PBE run on AlGaNSb (R3m) finished: formation energy per atom = 0.07 eV/atom
BLYP run on molybdenum disilicide (Fm-3m) finished: average DOS within approximately ±0.2 eV of the Fermi level = 0.860 states/eV per atom, average Fermi velocity = 3.641 10⁵ m/s, ΔE (vs. P6222 phase) = 552.8 meV/atom
PBE run on SnTi2Sr3O9 (P4/mmm) finished: formation energy per atom = -2.81 eV/atom
MS2 run on strontium oxide (P4/nmm) (remark: doubtful: it includes the strain energy of another functional's geometry) finished: ΔE (vs. P63/mmc phase) = 195.3 meV/atom
PBE run on tetragonal ZrOS (P4/nmm), +0.75% biaxial strain in the (001) plane finished: length of lattice vector a = 3.639 Å, lattice parameter c = 6.355 Å, density ρ = 5.498 g/cc, nearest-neighbor distance averaged over all atoms = 2.383 Å, d_min(Zr–first shell) = 2.206 Å, first-shell Zr bond distance (max.) = 2.206 Å [experiment: unstrained ZrOS (phase not stated): density 4.87 g/cm³]
PBE run on bismuth antimonide (R3m) finished: lowest zone-center optical phonon frequency (negative if imaginary) = 93.73 cm⁻¹
LDA run on ordered In0.75Al0.25Sb0.25As0.75 (P3m1) finished: formation energy per atom = -0.18 eV/atom
PBE run on Zr2HfN3 (I4/mmm), (100) plane strained biaxially by -2% finished: calculated bandgap = 0.00 eV
rigid-ion Morse (force field) run on ordered Sn0.75Ge0.25O2 (Cmmm), +1% strain applied along the [010] axis finished: V/N = 11.4 Å³/atom
HSE06 run on Sc2Ge2Te5 (P-3m1), +1.6% biaxial strain in (0001), no Poisson relaxation finished: calculated minimum direct band gap = 1.114 eV
revPBE run on AlYLu2O6 (I4/m), keeping the Lu2ScAlO6 lattice (remark: doubtful) finished: hole effective mass m_h* harmonically averaged over directions = 1.780 m_e
PBEsol run on CsCl-type FeV finished: Debye temperature from elastic wave velocities = 421.1 K
HSE06@PBE run on thallium chloride (Cmcm), (100) plane strained biaxially by +1% finished: calculated minimum direct band gap = 2.953 eV [experiment: unstrained TlCl (Pm-3m): smallest direct gap 3.42 eV]
rev-vdW-DF2 run on Ti2CO2 (I4/mmm) finished: V/N = 12.6 Å³/atom
LDA run on rock salt titanium carbide (Fm-3m) finished: average DOS within approximately ±0.2 eV of the Fermi level = 0.152 states/eV per atom, average Fermi velocity = 5.534 10⁵ m/s, direction-averaged Drude plasma frequency = 3.540 eV, ρ_0λ averaged over transport directions = 24.01 10⁻¹⁶ Ω m²
SevenNet-0 (machine-learned potential) run on beta-pyrochlore W2CsO6, (001) plane strained biaxially by -1% finished: strain energy E_s = 1.937 meV/atom, ⟨σ_∥⟩ (tension positive) = -1.947 GPa
PBEsol run on Mn2Cd3Te5 (R-3m) (remark: not the ground state) finished: lowest zone-center optical phonon frequency (negative if imaginary) = 27.07 cm⁻¹
PBE run on CsCl-type AgMg finished: V/N = 18.5 Å³/atom [experiment: volume 18.16 Å³/atom (diffraction)]
PBE run on ordered Sr0.875Ca0.125ZrO3 (Pm-3m) finished: V/N = 14.5 Å³/atom
WC run on GaFe2Mn (I4/mmm), (001) plane strained biaxially by +0.75% finished: average DOS within approximately ±0.4 eV of the Fermi level = 0.818 states/eV per atom, largest local magnetic moment (spin contribution) = 2.210 Bohr magnetons
LDA run on Sb2AsPF (C2/m) finished: formation energy per atom = -0.45 eV/atom
PBE run on rock salt zinc telluride finished: V/N = 24.0 Å³/atom [experiment: ZnTe (F-43m): volume 28.08 Å³/atom (diffraction)]
PBE run on Ni3PtCo2Fe6 (Pm) finished: magnetization M = 1.77 Bohr magnetons per atom
PBE run on CdZnSi2O6 (R3) (remark: doubtful: it includes the strain energy of another functional's geometry) finished: formation energy per atom = -2.04 eV/atom
PBE run on CdPbSTe (P4/mmm) finished: average DOS within approximately ±0.2 eV of the Fermi level = 0.148 states/eV per atom
PBE run on BiInCu6 (Pmm2) finished: average DOS within approximately ±0.2 eV of the Fermi level = 0.281 states/eV per atom
PBEsol run on K2NiF4-type RuBa2O4 (I4/mmm) finished: average DOS within approximately ±0.4 eV of the Fermi level = 0.516 states/eV per atom
PET-OMAD-S (machine-learned potential) run on WTiAg2O6 (R3) finished: V/N = 11.4 Å³/atom
PBE run on Eu2OTe (R-3m) finished: calculated bandgap = 0.00 eV
MACE-MPA-0 (machine-learned potential) run on SnRuSr2O6 (P4/mmm) (remark: not the ground state; without LO-TO splitting) finished: highest phonon wavenumber at q = 0 (without LO–TO splitting) = 724 cm⁻¹
PBEsol run on InB5N6 (Cm) (remark: doubtful) finished: hole effective mass m_h* harmonically averaged over directions = 0.963 m_e
SevenNet-l3i5 (machine-learned potential) run on ordered In0.2Ga0.8Sb (Imm2) finished: V/N = 30.9 Å³/atom